DFT results

TaCoSi (space group P42/mmc) by TASK → calculated band gap 0.00 eV
orthorhombic ordered Zr0.75Hf0.25O2 (space group #25), +1.5% shear deformation between [100] and [010] by HSE06@PBE → calculated band gap 6.16 eV
α-nickel molybdate by GW (G0W0@r2SCAN) → calculated band gap 4.14 eV [experiment: band gap 2.35 eV (monoclinic alpha-NiMoO4, powder, UV-Vis absorption)]
orthorhombic In4S3Si (space group #65) by HSE06 → calculated band gap 0.00 eV
tetragonal CuFSeSr (space group #129) by GW (G0W0@HSE06) → calculated band gap 2.56 eV [experiment: CuFSeSr (P4/nmm): band gap 2.8 eV (film, UV-vis-NIR optical transmission)]
CrPt4Ni3 (space group I4/mmm), -3.6% uniaxial strain along [001], other dimensions held by HSE06 → calculated band gap 0.00 eV
orthorhombic CZTS (space group #40) by HSE06 → calculated band gap 1.01 eV
C6H6 (space group Pbca), +2.25% biaxial strain in the (010) plane by rVV10 → calculated band gap 4.20 eV [experiment: unstrained C6H6 (Pbca): band gap 8.0 eV (upper end of the quoted range of measured gaps)]
trigonal Ga2Mg2S5 (space group #164), ε_biax = -2% in the (0001) plane by sX-LDA → calculated band gap 2.28 eV
hexagonal MoSe6V2 (space group #187) by sX-LDA → calculated band gap 0.00 eV
orthorhombic Al2As2GaP (space group #44), ε_biax = -3% in the (100) plane by PBE0@PBE → calculated band gap 2.21 eV
monoclinic C18H10I2O2S2 (space group #14) by rVV10 → calculated band gap 1.12 eV